Computed values

We ran r2SCAN+rVV10 on CuIn$_3$Sb$_2$Te$_2$ (Cm) and found that its density is 5.84 g/cm³, its energy above competing phases is 20 meV/atom and its cohesive energy is 3.08 eV/atom.
We ran DFT (r2SCAN) on Ni$_2$Co$_3$O$_8$ (Imm2) (remark: the magnetic order is undecided) and found that its net magnetic moment is 0.0 μB/atom.
We ran DFT (r2SCAN) on a (1 1 0)-oriented Hf$_2$O surface (Pnnm) and found that its work function is 3.5 eV.
When GeSe$_2$ (Fdd2) is calculated with DFT (r2SCAN), the density is 4.17 g/cm³, the energy above competing phases is -26 meV/atom and the cohesive energy is 3.29 eV/atom. Experimentally, GeSe2 (layered, α-GeS2 type, P21/c) has a density of 4.39 g/cm³. Experimentally, GeSe2 (phase not stated) has a cohesive energy of 3.14 eV per atom (heats of formation).
When LiNbO3-type ZnTiO$_3$ (R3c) (face: (1 1 0)) is calculated with a search for surface states (r2SCAN) (remark: may differ on a face or cut of like energy), the computed part of the gap that surface states fill is 0.00 eV, the computed reach of filled surface states into the gap is 0.00 eV and the computed reach of empty surface states into the gap is 0.00 eV.
We ran DFT (r2SCAN) on FeVO$_4$ (Cc) and found that its net magnetic moment is 0.0 μB/atom.
We ran DFT (r2SCAN) on a (0 0 1)-oriented TiCd surface (P4/nmm) and found that its work function is 4.0 eV.
When BiMg2O2(AsO4) (Cmcm) is calculated with G0W0 with spin-orbit coupling, the computed band gap is 5.4 eV.
When copper in an interstitial position (Cu$_{\mathrm{i}}$) in baddeleyite (ZrO$_2$) is calculated with DFT (r2SCAN), the change of the cell's net moment with one Cu atom added is 0.00 μB.
When Ta$_5$Mo (P4/mmm) is calculated with DFT (r2SCAN), the density is 15.78 g/cm³, the energy above competing phases is 17 meV/atom, the cohesive energy is 7.59 eV/atom and the states at Fermi level is 1.05 per eV per atom.
When the (001) surface of Zr2CuSb3 (P-4m2) is calculated with BEEF-vdW, on RPBE's structures, the adsorption energy of H by BEEF-vdW is -0.05 eV.
We ran DFT (r2SCAN) on Sr$_2$ZnO$_3$ (C2/c) and found that its volume is 15 Å³/atom.
We ran r2SCAN+rVV10 on Sr$_2$HfS$_4$ (Pbca) and found that its volume is 26 Å³/atom.
When a (01$\bar{1}$5)-oriented Fe$_3$Rh$_4$Si surface (R$\bar{3}$m) is calculated with DFT (r2SCAN), the surface energy is 2.1 J/m2.
When a (0 1 0)-oriented Sr$_8$Mn$_2$FeN$_8$ surface (C2/m) is calculated with DFT (r2SCAN), the work function is 2.6 eV.
We ran DFT (r2SCAN) on Fe2IrB2 (P4/mbm) and found that its volume is 10 Å³/atom.
We ran r2SCAN+rVV10 on cubic perovskite SrTaO$_3$ and found that its net magnetic moment is 0.0 μB/atom.
When BiNbO4 (P-1) (start: r²SCAN) is calculated with GW (G0W0 from r2SCAN), the computed band gap is 4.2 eV. Measurements on it find an optical gap of 3.36 eV (at an unstated temperature, by diffuse reflectance, on a polycrystal).
When a (1 1 1)-oriented Sc$_5$Co$_2$Ir surface (I4/mcm) is calculated with DFT (r2SCAN), the surface energy is 1.4 J/m2.
We ran r2SCANh on Sr$_{24}$Ti$_7$SiO$_{40}$ (I$\bar{4}$m2) and found that its computed band gap is 4.4 eV.
When Zr2RhAu3 (P4mm) is calculated with DFT (r2SCAN), the shear modulus is 38 GPa and the Young's modulus is 106 GPa.
When CsAg$_3$Se$_2$ (C2/m) is calculated with an optimally tuned hybrid with spin-orbit coupling, the computed band gap is 1.2 eV.
When interstitial K in monoclinic Dy2O3 (C2/m) is calculated with DFT (r2SCAN) (remark: may include the filling of a band), the binding energy of one added K atom is -5.02 eV and the voltage for one added K atom is -5.02 V.
When a neutral cadmium monovacancy (VCd) in Cd$_3$ZnTe$_4$ (P$\bar{4}$3m) is calculated with r2SCAN+rVV10, the change of the net moment by a vacancy is 0.00 μB.